DFT results

When ZrV2C2 (space group Immm, orthorhombic) (in the ZrNb2C2 lattice) is calculated with DFT (r2SCAN), the mean distance to the nearest neighbour is 2.107 Å and the mean distance from the V site to its 4 nearest neighbours is 2.126 Å.
We ran hybrid DFT (HSE06) on La3CuZrS7 (space group P63, hexagonal) (ε_biax = -2.4% in the (10-10) plane) and found that its volume is 23.4 Å³ per atom.
We ran SevenNet-l3i5 (machine-learned potential) on Li3AcAs2 (space group P-3m1) (remark: without LO-TO splitting) and found that its top optical phonon is 316 cm⁻¹.
We ran hybrid DFT (HSE06) on Mn2Ti2CSi2 (space group I4/mmm, tetragonal) (remark: doubtful) and found that its elastic constant C44 is 51.30 GPa, its Poisson's ratio (Hill average) is 0.234, its longitudinal speed of sound in a polycrystal is 7.100 km/s, its transverse speed of sound in a polycrystal is 4.182 km/s and its elastic Debye temperature is 572.7 K.
We ran r2SCAN+rVV10 on InB2N3 (space group P-6m2, hexagonal) and found that its density of states within about 0.4 eV of the Fermi level is 0.307 states/eV per atom.
We ran PET-MAD-S 1.6+D3(BJ) (machine-learned potential) on SiH3BrClF (space group Pnma, orthorhombic) and found that its lowest optical phonon at the zone centre (negative if imaginary) is 18.74 cm⁻¹.
When Mg4RhPd2Ag (space group R-3m, rhombohedral) (ε_biax = +1.5% in the (11-20) plane) is calculated with DFT (r2SCAN), the lattice constant c is 22.28 Å, the density is 6.686 g/cm³, the mean distance to the nearest neighbour is 2.703 Å, the shortest distance from Ag to its first shell of neighbours is 2.773 Å, the longest distance from Ag to its first shell of neighbours is 3.209 Å and the strain normal to the (11-20) plane is -1.257 %.
When In2Ga4AlP7 (space group R3m, rhombohedral) is calculated with PET-OMAD-S (machine-learned potential), the energy of formation is -0.34 eV per atom.
We ran TASK on FeTe (space group Fm-3m, cubic) (remark: not the ground state) and found that its calculated band gap is 0.00 eV.
We ran DFT (r2SCAN) on Ga2AlB2As5 (space group Cm) (-0.5% biaxial strain in the (010) plane) and found that its longest distance from B to its first shell of neighbours is 2.216 Å and its strain normal to the (010) plane is 0.225 %.
In the lab, Li3TaO4 (alloy, Fm-3m) at ambient pressure shows a smallest direct gap of 4.95 eV (diffuse reflectance). We ran GLLB-SC on Li3TaO4 (space group Pmn21, orthorhombic) (7.5 GPa) and found that its calculated smallest direct gap is 6.711 eV.
We ran MACE-MPA-0 (machine-learned potential) on Mn3Hg3S4Te2 (space group P3m1, trigonal) and found that its bulk modulus is 39 GPa.
When Ba2YAgO4 (space group P4/mmm, tetragonal) (20 GPa) is calculated with rSCAN, the volume is 16.9 Å³ per atom.
When PdNi5 (space group C2/m, monoclinic) is calculated with DFT (r2SCAN), the density of states within about 0.2 eV of the Fermi level is 1.233 states/eV per atom, the spin polarisation near the Fermi level is -77.20 % and the largest spin moment on one atom is 0.781 μB.
When Ag7Pt (space group C2/m, monoclinic) is calculated with hybrid DFT (HSE06), the energy of formation is -0.02 eV per atom.
When CaCo3CuB (space group P6/mmm, hexagonal) is calculated with DFT (PBEsol), the energy of formation is -0.11 eV per atom.
We ran MS-PBEl on TiCrB4 (space group P6/mmm, hexagonal) and found that its energy of formation is -0.63 eV per atom.
When Ta4VMo (space group Amm2, orthorhombic) is calculated with TM, the volume is 16.7 Å³ per atom.
When Hf3TiS2Se6 (space group P3m1) is calculated with r2SCAN+D3(BJ), the energy of formation is -1.56 eV per atom.
When CdSnZn2Te4 (space group I-4, tetragonal) is calculated with hybrid DFT (HSE06), the calculated smallest direct gap is 1.767 eV, the hole mass (harmonic mean over directions) is 0.453 m_e and the median energy of the optical transitions is 3.976 eV.
When TaWMo2C4 (space group P3m1, trigonal) (ε_biax = +1% in the (0001) plane) is calculated with DFT (r2SCAN), the calculated band gap is 0.00 eV.
When Co2NiCu2 (space group R-3m, rhombohedral) is calculated with DFT (r2SCAN), the net moment is 0.84 μB per atom.
We ran evGW0@PBEsol on Ge2Bi2Te5 (space group Cm, monoclinic) and found that its calculated smallest direct gap is 0.632 eV.
When Sn3Zn2CdSe3Te3 (space group P31m) is calculated with PET-MAD-S 1.6 (machine-learned potential) (remark: without LO-TO splitting), the top optical phonon is 194 cm⁻¹.